Simulation summary

Formula & Space group & Case & Theory & Remark & Result & measured \\
\hline
hexagonal HfNbCAs & P-6m2, hexagonal & - & DFT (r2SCAN) & - & states at Fermi level with spin-orbit coupling 0.20 per eV per atom & - \\
tetragonal Ca$_2$RuO$_4$ & I4/mmm, tetragonal & - & DFT (r2SCAN) & metallic, and in good metals electrons carry most of the heat & bulk over shear modulus 2.08; longitudinal sound speed 7.56 km/s; transverse sound speed 4.09 km/s; mean sound speed 4.57 km/s; Debye temperature 584 K; minimum lattice thermal conductivity 1.6 W/(m K) & Ca2RuO4 (orthorhombic S-Pbca layered perovskite): Debye temperature 400 K (single crystal, calorimetric, relaxation calorimetry) \\
tetragonal NiCo$_2$S$_4$ & P4$_1$22, tetragonal & - & DFT (r2SCAN) & - & theoretical band gap 0.00 eV & NiCo2S4 (spinel, Fd-3m): band gap 0 eV (metallic, no gap) \\
orthorhombic SrIrCu & Imma, orthorhombic & - & DFT (r2SCAN) & - & states at the Fermi level 0.56 per eV per atom & - \\
orthorhombic U$_2$Os$_2$Zn & Immm, orthorhombic & 189Os Mössbauer spectrum & DFT (r2SCAN) & - & isomer shift against a source of ¹⁸⁹Ir (Os) -1.75 mm/s & - \\
CaMg2Au4Zn & R-3m & - & DFT (r2SCAN) & - & states at the Fermi level per eV per atom of its element (Ca 3d) 0.38; states at the Fermi level per eV per atom of its element (Au 5d) 0.043; states at the Fermi level per eV per atom of its element (Zn 3d) 0.004 & - \\
trigonal TaMn$_3$ & P3m1, trigonal & - & DFT (r2SCAN) & - & nearest neighbours (Mn–Mn) 2.39 Å; nearest neighbours (Ta–Mn) 2.85 Å & - \\
trigonal Sr$_3$MnNb$_2$O$_9$ & P-3m1, trigonal & - & r²SCAN+U & - & electrons per atom (filled shells, Mn 3d) 5.2; band centre from the valence band top (filled shells, Mn 3d) -2.43 eV; electrons per atom (filled shells, Nb 4d) 2.6; band centre from the valence band top (filled shells, Nb 4d) -5.58 eV; electrons per atom (filled shells, O 2p) 5.1; band centre from the valence band top (filled shells, O 2p) -4.05 eV & - \\